{"compound": "LaZr₂Sn", "space_group": "Cmcm", "method": "GGA-PBEsol", "calculated energy band gap [eV]": 0.00}
{"compound": "Li₁₀Zn₄O₉", "space_group": "P4₂/nmc", "system": "+1.5% (001) biaxial strain, out-of-plane dimension fixed", "method": "DFT-LDA", "calculated energy band gap [eV]": 2.48}
{"compound": "Au₄Ga₃Bi₃", "space_group": "P3m1", "method": "GGA-PBEsol", "calculated energy band gap [eV]": 0.00}
{"compound": "AlB₅N₆", "space_group": "P3m1", "system": "3 GPa", "method": "PBE0@PBE", "calculated energy band gap [eV]": 5.25}
{"compound": "C₄H₂₀B₄Cl₂N₂O₆", "space_group": "P1̄", "method": "DD-RSH-CAM", "calculated energy band gap [eV]": 8.29}
{"compound": "C10H12N2O8S2", "space_group": "P-1", "system": "+2% biaxial strain in the (001) plane", "method": "r²SCANh", "calculated energy band gap [eV]": 4.73}
{"compound": "Cu5Zn4Sn", "space_group": "P4/mmm", "method": "HSE06 hybrid DFT", "calculated energy band gap [eV]": 0.00}
{"compound": "CBr₄N₂S₃", "space_group": "Pna2₁", "method": "HISS", "calculated energy band gap [eV]": 2.58}
{"compound": "ordered Sn₀.₅Ge₀.₅S₀.₅Se₁.₅", "space_group": "P3m1", "system": "(0001) plane strained biaxially by +0.8%", "method": "rev-vdW-DF2", "calculated energy band gap [eV]": 0.00}
{"compound": "ordered K₀.₅Na₀.₅TlCl₄", "space_group": "I4̄", "system": "uniaxial strain ε = -1% along [100]", "method": "r2SCAN meta-GGA", "calculated energy band gap [eV]": 2.58}
{"compound": "Cd2SeTe", "space_group": "Pmn21", "method": "HSE06@PBE", "calculated energy band gap [eV]": 1.10}
{"compound": "ordered Sn₀.₅Si₀.₅P", "space_group": "I4̄2d", "method": "HSE06 hybrid DFT", "calculated energy band gap [eV]": 0.00}
{"compound": "CTe2", "space_group": "Pbcn", "system": "+2.4% biaxial strain in the (001) plane", "method": "DD-PBE0", "calculated energy band gap [eV]": 2.12}
{"compound": "ordered Ga₀.₅Al₀.₅P₀.₅As₀.₅", "space_group": "Pmm2", "system": "+2.25% (100) biaxial strain, out-of-plane dimension fixed", "method": "HSE06 hybrid DFT", "calculated energy band gap [eV]": 1.85}
{"compound": "NiPdSi₂", "space_group": "P4mm", "method": "HSE06 hybrid DFT", "calculated energy band gap [eV]": 0.00}
{"compound": "Be₂BO₃H", "space_group": "R3̄c", "system": "(0001) plane strained biaxially by -1.5%", "method": "HSE06 hybrid DFT", "calculated energy band gap [eV]": 7.82}
{"compound": "SiSe2", "space_group": "P-3m1", "system": "on the lattice of SiS2", "method": "HSE06+D3(BJ)", "calculated energy band gap [eV]": 0.64, "measured": "unstrained SiSe2 (phase not stated): band gap = 2.4 eV"}
{"compound": "BaPb₂P₂O₈", "space_group": "R3m", "method": "HSE06 hybrid DFT", "calculated energy band gap [eV]": 4.97}
{"compound": "MoNi3", "space_group": "Pmmn", "system": "+2.4% biaxial strain in the (001) plane", "method": "HSEsol", "calculated energy band gap [eV]": 0.00}
{"compound": "CuCoRhF₆", "space_group": "P312", "system": "↑↑↓ spin order", "method": "CAM-B3LYP", "remark": "doubtful: the run may have ended in a false, metastable or unconverged electronic or spin state", "calculated energy band gap [eV]": 4.48}
{"compound": "Sc₂Pt₈P", "space_group": "P4/mmm", "system": "4.5 GPa", "method": "r2SCAN meta-GGA", "calculated energy band gap [eV]": 0.00}
{"compound": "Ni₈B₃C", "space_group": "P422", "system": "(110) plane strained biaxially by +1.2%", "method": "HISS", "calculated energy band gap [eV]": 0.00}
{"compound": "Hf₆MnAsP", "space_group": "P6̄", "system": "without spin polarization", "method": "HSE06 hybrid DFT", "calculated energy band gap [eV]": 0.00}
{"compound": "Ru₄Ga", "space_group": "I4/m", "method": "optB88-vdW", "calculated energy band gap [eV]": 0.00}
{"compound": "Heusler MnCo₂Ge", "system": "(111) plane strained biaxially by +2%", "method": "PBEsol+SOC", "calculated energy band gap [eV]": 0.00, "measured": "unstrained MnCo2Ge (L21 Heusler, Fm-3m): band gap = 0 eV (metallic, no gap)"}
{"compound": "KTaO3", "space_group": "Pm-3m", "system": "+0.5% biaxial strain in the (110) plane", "method": "DFT-LDA", "calculated energy band gap [eV]": 2.01, "measured": "KTaO3 (Pm-3m): band gap = 3.5 eV (n-type)"}
{"compound": "ordered BaAl₀.₅Ga₀.₅SnH", "space_group": "P3m1", "method": "PBE0", "calculated energy band gap [eV]": 1.63}
{"compound": "VSn₂", "space_group": "P6₂22", "method": "BEEF-vdW", "calculated energy band gap [eV]": 0.00}
{"compound": "WTaCo₃Ir", "space_group": "R3m", "method": "r2SCAN meta-GGA", "calculated energy band gap [eV]": 0.00}
{"compound": "Ti₂Nb₂B₃", "space_group": "R3̄m", "system": "with the lattice vectors of Ti₂Nb₂C₃", "method": "r2SCAN meta-GGA", "calculated energy band gap [eV]": 0.00}
{"compound": "Hf₂PtS₆", "space_group": "R3̄", "method": "DFT-LDA", "calculated energy band gap [eV]": 1.26}
{"compound": "sulphur", "space_group": "P2₁/c", "system": "8 GPa", "method": "HSE06+D3(BJ)", "calculated energy band gap [eV]": 2.78, "measured": "S (Fddd) at ambient pressure: band gap = 2.6 eV (300 K)"}